Calculated properties

tetragonal Al$_{6}$P$_{5}$As (space group P-4m2, #115), pressure: 4 GPa by DFT (PBEsol) -> dilatation ΔV/V -4.242 %
trigonal ordered In$_{0.5}$Ga$_{0.5}$P (space group P3m1, #156), -2.4% (0001) biaxial strain by GFN1-xTB (tight binding) -> average volume per atom 23.3 Å^3/atom
tetragonal W-Mo compound W$_{2}$Mo (space group I4/mmm, #139) by DFT (PBEsol) -> N(E) within ~0.2 eV of E$_{F}$ 0.519 states/eV per atom, Fermi velocity averaged over the Fermi surface 7.257 10⁵ m/s, intraband plasma frequency ω$_{p}$ (isotropic average) 7.823 eV, ab-plane unscreened plasma frequency 7.845 eV, bare c-axis plasma frequency ω$_{p}$,c 7.780 eV, direction-averaged ρλ 7.429 10⁻¹⁶ Ω m²
AuCl, sheet, on the lattice of AuBr by RPBE -> electron affinity 3.21 eV
Mg2SbCl (space group P3m1) by DFT (PBEsol) -> theoretical density 3.175 g/cm³, ⟨d$_{NN}$⟩ 2.615 angstrom, lattice parameter along the a axis 4.337 angstrom, c-axis length 6.609 angstrom, mean radius of the first coordination shell around the magnesium site 2.826 angstrom
FeSi-type RuSi (space group P2$_{1}$3, #198), +1.5% (001) biaxial strain by DFT (PBE) (remark: without LO-TO splitting) -> highest-frequency Γ mode without LO–TO splitting 432 1/cm
rhombohedral TiMoC$_{2}$ (titanium molybdenum carbide) (space group R-3m, #166) by r2SCAN meta-GGA -> lattice parameter along the a axis 3.055 angstrom, c-axis length 15.15 angstrom, theoretical density 6.828 g/cm³, ⟨d$_{NN}$⟩ 2.164 angstrom, min. C–1NN distance 2.159 angstrom, longest C bond length in the first coordination shell 2.179 angstrom
monoclinic ordered GeS$_{0.5}$Se$_{1.5}$ (space group C2, #5), -1.2% (001) biaxial strain by r2SCAN meta-GGA (remark: doubtful) -> directionally averaged hole effective mass (harmonic mean) 0.550 m0
trigonal PbHfCSn (space group P3m1, #156) by rev-vdW-DF2 -> ΔE$_{f}$ 0.30 eV atom⁻¹
Cs4BiNbCl12 (space group R-3m) by PBE+D3(BJ) -> average volume per atom 32.5 Å^3/atom
trigonal Hf$_{2}$TiO$_{6}$ (hafnium titanium oxide) (space group P-3m1, #164) by DFT (PBE) -> theoretical band gap E$_{g}$ 1.91 eV
NaLuO2 (space group I41/amd), +1.5% biaxial strain in the (001) plane by optB88-vdW -> average volume per atom 13.2 Å^3/atom
hexagonal WSi$_{2}$, -1.5% (0001) biaxial strain by DFT (PBE) -> lattice parameter along the a axis 4.544 angstrom, c-axis length 6.720 angstrom, theoretical density 9.952 g/cm³, ⟨d$_{NN}$⟩ 2.586 angstrom, min. Si–1NN distance 2.578 angstrom, longest Si bond length in the first coordination shell 2.646 angstrom; vs experimental value: unstrained WSi2 (CrSi2 type (C40), P6222): density 10.12 g/cm³ (X-ray density); unstrained WSi2 (CrSi2 type, hexagonal, P6222): a = 4.614, c = 6.414 Å (300 K)
fcc Co by DFT (PBEsol) -> N(E) within ~0.2 eV of E$_{F}$ 1.142 states/eV per atom, Fermi velocity averaged over the Fermi surface 3.741 10⁵ m/s, spin polarization ratio near the Fermi energy -73.83 %, shear modulus (VRH average) 113.7 GPa, Hill-averaged Young's modulus 294.1 GPa, elastic stiffness coefficient c$_{44}$ 162.4 GPa; vs experimental value: Young's modulus 199.7 GPa (β (fcc), 298 K), C44 92 GPa (298 K); Co (P63/mmc): shear modulus 76.5 GPa
orthorhombic ordered W$_{0.5}$Mo$_{0.5}$ (space group Cmmm, #65), +1.5% (010) biaxial strain by r2SCAN meta-GGA -> N(E) within ~0.2 eV of E$_{F}$ 0.485 states/eV per atom, Fermi velocity averaged over the Fermi surface 8.500 10⁵ m/s
monoclinic PtPdCo$_{2}$Si$_{4}$ (platinum palladium cobalt silicide) (space group Pm, #6), [010] axis strained by -3%, remaining dimensions unchanged by optB88-vdW -> N(E$_{F}$) 0.279 states/eV per atom
orthorhombic ordered TiGa$_{0.5}$Al$_{0.5}$ (space group Pmm2, #25) by WC -> theoretical band gap E$_{g}$ 0.00 eV
tetragonal CoRu$_{3}$Ni$_{2}$Si$_{3}$ (cobalt ruthenium nickel silicide) (space group I-4m2, #119) by r2SCAN meta-GGA -> N(E) within ~0.2 eV of E$_{F}$ 0.966 states/eV per atom, spin polarization ratio near the Fermi energy -28.16 %, largest atomic spin magnetic moment 1.396 μB
trigonal MoPtSe$_{2}$Te$_{2}$ (space group P3m1, #156) by DFT-LDA (remark: doubtful: it includes the strain energy of another functional's geometry) -> ΔE$_{f}$ -0.23 eV atom⁻¹
trigonal MgHg$_{2}$S$_{2}$Se (space group P3m1, #156) by DFT (PBEsol) -> bulk modulus K 55 GPa
monoclinic ordered In$_{0.5}$Ga$_{0.5}$N (space group Cm, #8), shear strain of +3.6% between the [100] and [010] directions by DFT (PBEsol) -> CBM effective mass 0.06 m0
tetragonal In$_{6}$Sb$_{5}$Bi (space group P-4m2, #115) by PET-OMAD-S (machine-learned potential) -> ΔE$_{f}$ -0.05 eV atom⁻¹
orthorhombic Cu-In-Sn compound Cu$_{2}$In$_{3}$Sn (space group Amm2, #38), pressure: 4.5 GPa by PET-OMat-S (machine-learned potential) -> average volume per atom 19.9 Å^3/atom
tetragonal TlScF$_{4}$ (thallium scandium fluoride) (space group P4/mmm, #123), [001] axis strained by +3%, remaining dimensions unchanged by DFT (PBEsol) -> lowest zone-center optical phonon frequency (negative if imaginary) -66.00 1/cm, mean electronic dielectric constant ε$_{∞}$ 2.737, static refractive index n(0) averaged over directions 1.655, birefringence (n$_{e}$ − n$_{o}$) -0.025